Simulation summary

With DFT-PBEsol, we obtain for orthorhombic ordered Sc$_2$In$_{0.5}$Al$_{0.25}$Ga$_{0.25}$ [#44] a volume of 21.3 Å³/atom.
Calculations on rhombohedral WSn$_3$S$_4$Se$_4$ [#160] with SevenNet-l3i5 (machine-learned potential) yield a bulk modulus of 30 GPa.
With DFT-r2SCAN, we obtain for monoclinic Ga$_4$Al$_2$AsSb$_5$ [#5] (remark: doubtful) an electron effective mass of 0.06 m_e.
With WC, we obtain for orthorhombic GeSc$_2$S$_2$Te$_2$ [#44] (remark: doubtful: it includes the strain energy of another functional's geometry) a formation energy of -1.04 eV/atom.
With PET-MAD-S 1.6 (machine-learned potential), we obtain for CdHg3Mg4S2Se6 [Cm] (+1% uniaxial strain along [010]) an energy relative to the unstrained cell of 0.375 meV/atom and a uniaxial stress, positive in tension of 0.445 GPa.
With DFT-HSE06, we obtain for GaAl4N2As3 [I-4m2] a calculated smallest direct gap of 1.875 eV, a shear modulus (Hill average) of 58.55 GPa, a Young's modulus (Hill average) of 148.9 GPa, an elastic constant C11 of 198.2 GPa, an elastic constant C12 of 59.61 GPa and an elastic constant C13 of 79.74 GPa.
Calculations on orthorhombic In$_5$AlAs$_4$Sb$_2$ [#25] with DFT-r2SCAN yield a longest distance from Al to its first shell of neighbours of 2.651 Å.
Calculations on AgCd5 [P4/mmm] with DFT-PBEsol (remark: doubtful) yield a density of states within about 0.2 eV of the Fermi level of 0.385 states/eV per atom.
With DFT-r2SCAN, we obtain for monoclinic ZrMo$_2$Se$_4$Te$_2$ [#8] (+3% biaxial strain parallel to (010), zero out-of-plane strain) a density of states within about 0.2 eV of the Fermi level of 0.456 states/eV per atom.
Calculations on hexagonal ZrGe$_2$ (zirconium digermanide) [#180] with MS1 yield a formation energy of -0.60 eV/atom.
Calculations on tetragonal intermetallic NbFe$_2$Al [#123] with DFT-r2SCAN yield a volume of 12.8 Å³/atom.
Calculations on cubic intermetallic RhCoCdAl [#216] with MACE-MPA-0 (machine-learned potential) yield a bulk modulus of 154 GPa.
With MS1, we obtain for Rb4BeAsP [P1] (remark: doubtful) a hole mass (harmonic mean over directions) of 2.079 m_e.
With MACE-MPA-0 (machine-learned potential), we obtain for rock-salt NbC [Fm-3m] a shear modulus (Hill average) of 176.4 GPa, a Young's modulus (Hill average) of 450.1 GPa, an elastic constant C11 of 663.6 GPa, an elastic constant C12 of 170.2 GPa, an elastic constant C44 of 140.6 GPa and a Poisson's ratio (Hill average) of 0.276. Experiment gives it a shear modulus of 182 GPa, a Young's modulus of 488 GPa (room-temperature experiment of Brown et al. 1966), a C11 of 620 GPa (rock salt, single crystal), a C12 of 200 GPa (rock salt, single crystal), a C44 of 150 GPa (rock salt, single crystal) and a Poisson's ratio of 0.22 (cubic, 293 K).
With DFT-r2SCAN, we obtain for tetragonal intermetallic U$_2$Ta [#139] a density of 18.45 g/cm³, a mean distance to the nearest neighbour of 2.862 Å, a lattice constant a of 3.455 Å, a lattice constant c of 9.908 Å and a mean distance from the Ta site to its 14 nearest neighbours of 3.177 Å.
With DFT-r2SCAN, we obtain for Lu2Sc6SbAs7 [Imm2] a lattice constant a of 7.917 Å, a lattice constant b of 11.16 Å, a lattice constant c of 7.900 Å, a density of 6.025 g/cm³, a mean distance to the nearest neighbour of 2.751 Å and a shortest distance from Sb to its first shell of neighbours of 2.826 Å.
Calculations on orthorhombic intermetallic Ca$_2$Co$_2$Cu [#71] with DFT-r2SCAN (remark: doubtful: the cell isn't fully relaxed) yield a formation energy of 0.15 eV/atom.
Calculations on Ta3NbRu4 [I4/mmm] (-1.6% uniaxial strain along [110]) with DFT-PBEsol yield a density of states within about 0.2 eV of the Fermi level of 0.796 states/eV per atom, an energy relative to the unstrained cell of 4.258 meV/atom and a uniaxial stress, positive in tension of -5.474 GPa.
Calculations on tetragonal MgSn$_3$O$_4$ (magnesium tin oxide) [#99] (under an applied pressure of 1 GPa) with r2SCAN+D3(BJ) yield a volume of 16.7 Å³/atom.
Calculations on Ti4Ru2CoCu [Amm2] with rev-vdW-DF2 (remark: doubtful: it includes the strain energy of another functional's geometry) yield a formation energy of -0.47 eV/atom.
Calculations on monoclinic In$_5$GaN$_5$As [#8] (ε$_{biax}$ = -2% in the (001) plane) with PET-MAD-S 1.6 (machine-learned potential) yield an energy relative to the unstrained cell of 7.849 meV/atom and a mean in-plane stress, positive in tension of -3.926 GPa.
With vdW-DF3-opt1, we obtain for tetragonal ordered TaMo$_{0.5}$W$_{0.5}$Co$_4$ [#115] a density of states within about 0.4 eV of the Fermi level of 1.584 states/eV per atom.
With optPBE-vdW, we obtain for tetragonal Pt$_5$SnSb (platinum tin antimonide) [#123] a formation energy of -0.27 eV/atom.
With TM, we obtain for triclinic C$_6$H$_8$B$_2$O$_4$ [#2] (remark: doubtful: it includes the strain energy of another functional's geometry) a formation energy of -0.70 eV/atom.